Lattice constant a: theory against experiment

hollandite KIr4O8 (I4/m)
- calculated, DFT (PBE): 10.08 Å
- lab: 10.049 Å (110 K, diffraction)

K2NaCrF6 (Fm-3m)
- calculated, PBE+U: 8.436 Å
- calculated, HSE06 hybrid DFT: 8.315 Å
- calculated, DFT (PBE): 8.402 Å
- calculated, r2SCAN meta-GGA: 8.234 Å
- lab: 8.266 Å (elpasolite, X-ray diffraction)
- lab: 8.275 Å (elpasolite)

Be12Pd (I4/mmm)
- calculated, r2SCAN meta-GGA: 7.256 Å
- lab: 7.271 Å (ThMn12 type)

LaAlGe (I41md)
- calculated, DFT (PBEsol): 4.309 Å
- calculated, r2SCAN meta-GGA: 4.377 Å
- calculated, DFT-LDA: 4.275 Å
- calculated, DFT (PBE): 4.37 Å
- lab: 4.334 Å (LaPtSi-type tetragonal, single crystal, 250 K, single-crystal x-ray diffraction)
- lab: 4.339 Å (tetragonal, ordered alpha-ThSi2 derivative, single crystal, 300 K, powder XRD)
- lab: 4.336 Å (diffraction)

PtSbTe (P213)
- calculated, r2SCAN meta-GGA: 6.604 Å
- lab: 6.48 Å

rock-salt KF
- calculated, HSE06+D3: 5.267 Å
- calculated, DFT-LDA: 5.156 Å
- calculated, r2SCAN meta-GGA: 5.316 Å
- calculated, revPBE+D3: 5.41 Å
- calculated, SCAN: 5.285 Å
- calculated, vdW-DF-cx: 5.352 Å
- calculated, PBE0: 5.365 Å
- calculated, HSE06 hybrid DFT: 5.369 Å
- lab: 5.34 Å (298 K, x-ray diffraction)
- lab: 5.33 Å (sodium chloride structure, 298 K)
- lab: 5.344 Å (NaCl structure, 298 K)
- lab: 5.35 Å (single crystal)

PrNi2 (Fd-3m)
- calculated, DFT (PBEsol): 7.051 Å
- lab: 7.285 Å
- lab: 7.287 Å (C15)
- lab: 7.29 Å (C15 Laves (MgCu2 type))
- lab: 7.27 Å (diffraction)

BaMg2Sb2 (P-3m1)
- calculated, DFT (PBE): 4.819 Å
- calculated, DFT (PBEsol): 4.762 Å
- calculated, r2SCAN meta-GGA: 4.789 Å
- lab: 4.77 Å (Al2CaSi2 type, X-ray diffraction)
- lab: 4.768 Å (polycrystal, powder X-ray diffraction)

MnNi (P4/mmm)
- calculated, DFT (PBEsol): 2.478 Å
- calculated, DFT-LDA: 2.438 Å
- calculated, vdW-DF2: 2.622 Å
- calculated, DFT (PBE): 2.555 Å
- calculated, optB88-vdW: 2.543 Å
- calculated, rev-vdW-DF2: 2.526 Å
- calculated, revPBE: 2.589 Å
- calculated, vdW-DF3-opt2: 2.52 Å
- lab: 2.6 Å (L1_0, small primitive tetragonal cell)

high-temperature LaIr2Si2
- calculated, r2SCAN meta-GGA: 4.201 Å
- calculated, DFT (PBEsol): 4.174 Å
- lab: 4.187 Å (powder XRD)

SmCuO2 (R-3m)
- calculated, DFT (PBEsol): 3.638 Å
- lab: 3.66 Å (diffraction)
- lab: 3.663 Å (powder XRD)

Hf2S (P63/mmc)
- calculated, r2SCAN meta-GGA: 3.382 Å
- calculated, DFT (PBEsol): 3.345 Å
- calculated, DFT (PBE): 3.383 Å
- lab: 3.377 Å (powder, X-ray diffraction)
- lab: 3.37 Å (X-ray diffraction)
- lab: 3.374 Å (hexagonal)

CsMnCl3 (R3m)
- calculated, DFT (PBEsol): 7.182 Å
- lab: 7.29 Å (diffraction)

Ti2FeN (P63/mmc)
- calculated, DFT (PBEsol): 2.898 Å
- lab: 3.007 Å (211 MAX phase, hexagonal, powder XRD)

SrIr2 (Fd-3m)
- calculated, r2SCAN meta-GGA: 7.697 Å
- calculated, DFT (PBEsol): 7.647 Å
- calculated, DFT (PBE): 7.751 Å
- lab: 7.684 Å (MgCu2 type)
- lab: 7.7 Å (C15)

V2CSn MAX phase (P63/mmc)
- calculated, r2SCAN meta-GGA: 3.116 Å
- calculated, DFT (PBEsol): 3.067 Å
- lab: 2.979 Å